HSE06@PBE predicts that Sr2GaNbO6 (P4/mmm) (+2.4% shear strain between [100] and [001]) has a theoretical smallest valence-to-conduction band gap at the same k-point of 3.441 eV. As measured, unstrained Sr2GaNbO6 (I4/m) has a band gap of 3.8 eV (powder, diffuse reflectance).

r2SCAN meta-GGA predicts that Hf2WMo3N6 (P3m1) (-1.5% biaxial strain in the (0001) plane) has an a-axis length of 2.869 Å, a cell length c of 17.42 Å, a theoretical density of 12.20 g/cc, an average distance from each atom to its closest neighbor of 2.187 Å, a smallest first-neighbour distance of tungsten of 2.181 Å and a maximum first-shell bond length around tungsten of 2.183 Å.